PET-MAD-S 1.6 (machine-learned potential) run on Mg₂SiO₄ [#122] finished: average volume per atom = 11 A^3/atom; vs experiment: Mg2SiO4 (Pnma): volume = 10.33 Å³/atom (298 K, diffraction)